Simulation summary

compound & symmetry & system & method & remark & result & experimental value \\
\hline
Mo & Im-3m & (110) surface, 13.2 Å film & revPBE & - & N(E) within ~0.2 eV of EF 0.821 states/eV per atom & - \\
Mg3ZnO4 & P3m1 & (11-20) surface, 8.0 Å film & revPBE & - & calculated energy band gap 2.58 eV & - \\
NbWTe4 & Cm & sheet, 2 layers & r²SCAN & - & N(E) within ~0.2 eV of EF 0.487 states/eV per atom & - \\
Mg2YLu3 & C2 & - & GGA-PBEsol & - & volume per atom 26.7 Å^3/atom & - \\
ordered Al0.75In0.25 (100) surface & #139 & 4.2 Å thin film & GGA-PBE & - & N(E) within ~0.2 eV of EF 0.608 states/eV per atom & - \\
FeCoNi intermetallic & #44 & (100) surface, 3.6 Å thin film & SevenNet-l3i5 (machine-learned potential) & - & specific surface energy 2.32 J/m² & - \\
Sn2Si3C4Ge & P3m1 & neutral Si vacancy (next to 4 C), 40-atom cell, from the pure elements & GGA-PBE & - & ΔEf 4.05 eV & - \\
rutile molybdenum dioxide & #136 & neutral H interstitial (H_i), in the oxygen-rich limit, using a cell of 24 atoms & revPBE & doubtful: it includes the strain energy of another functional's geometry & ΔEf 0.79 eV & - \\
TiCo2Al2 & I4mm & - & GGA-PBEsol & - & N(E) within ~0.2 eV of EF 0.723 states/eV per atom & - \\
Ga4PN3 & #215 & Sb replacing N (Sb_N), site fraction 1/12 & GGA-PBE & - & substitution energy 2.14 eV & - \\
In4Te2SeS & Pm & sheet, 2 layers & PBE+D3(BJ) & - & cleavage energy Ecl 0.30 J/m² & - \\
CaMgO4 (calcium magnesium oxide) & #14 & - & GGA-PBEsol & - & lowest zone-center optical phonon frequency (negative if imaginary) 99.80 1/cm & - \\
LaPd2Sb2 (lanthanum palladium antimonide) & #129 & (100) surface, 4.6 Å thin film & LDA & - & electron work function 4.50 eV & - \\
PtPdTe4 & P21/c & neutral Te-on-Pt antisite, 24-atom cell & rev-vdW-DF2 & - & mean outward displacement of first-shell atoms from the defect site 0.248 angstrom; largest atomic shift in the host crystal 0.262 angstrom & - \\
SnWO5 (tin tungsten oxide) & #26 & - & GGA-PBE & - & me* 0.38 mₑ & - \\
hexagonal gadolinium oxide (0001) surface & #164 & 11.7 Å thin film & GGA-PBEsol & - & conduction band minimum below the vacuum level 2.86 eV & Gd2O3 (Ia-3): electron affinity = 2.5 eV \\
ZrSiN2O & Cc & (010) surface, 5.7 Å film & HSE06 & - & conduction band minimum below the vacuum level 3.34 eV & - \\
RhPb2 & I4/mcm & (101) surface, 6.6 Å film & r²SCAN & - & average distance from each atom to its closest neighbor 2.756 angstrom; slab thickness between the outermost nuclei 5.031 angstrom; smallest interatomic separation 2.685 angstrom & - \\
RhCo2 intermetallic & - & (001) surface slab, approximately 12 Å thick, {110} in cubic notation, with ruthenium replacing the outermost cobalt & GGA-PBEsol & - & average distance from each atom to its closest neighbor 2.496 angstrom; vertical distance between the top and bottom atoms 10.16 angstrom; nearest-neighbor distance between a substituted site and the rest of the film 2.507 angstrom & - \\
cobalt aluminide & #12 & - & GGA-PBEsol & - & N(E) within ~0.2 eV of EF 0.745 states/eV per atom; Fermi-surface average of vF 2.556 10⁵ m/s; spin polarization near EF -25.39 %; maximum atom-resolved spin moment 0.487 μ_B & - \\
Ga2TeSe & P63mc & sheet, 4 layers & HSE06@PBE & - & calculated minimum direct band gap 1.034 eV & GaTe0.5Se0.5 (alloy, monoclinic, C2/m): band gap = 1.8 eV (nanostructure, photoluminescence) \\
Na2HgO2 (sodium mercury oxide) & #139 & (100) surface, 5.2 Å thin film & GGA-PBE & - & average distance from each atom to its closest neighbor 2.068 angstrom; slab thickness between the outermost nuclei 3.742 angstrom; smallest interatomic separation 1.985 angstrom & - \\
face-centered cubic rhodium & - & neutral Rh self-interstitial (Rh_i), simulation box of 27 atoms & GGA-PBEsol & - & largest atomic shift in the host crystal 0.365 angstrom & - \\
TiV2TaO8 (titanium vanadium tantalum oxide) & #6 & - & r²SCAN & - & heat of formation -2.98 eV atom⁻¹ & - \\